Calculated properties

## SrMg₂InGe (No. 107)
DFT-r2SCAN results
V/N: 25.5 Å3/atom

## HfVI₆ (No. 162)
r2SCAN+U+rVV10 results
V/N: 37.6 Å3/atom

## YScNiRh (F-43m)
DFT-r2SCAN results
V/N: 17.9 Å3/atom

## CsHSO₄ (caesium hydrogen sulphate) (No. 11)
DFT-r2SCAN results
V/N: 16.2 Å3/atom
experiment: CsHSO4 (P21/c): volume 16.34 Å³/atom (diffraction)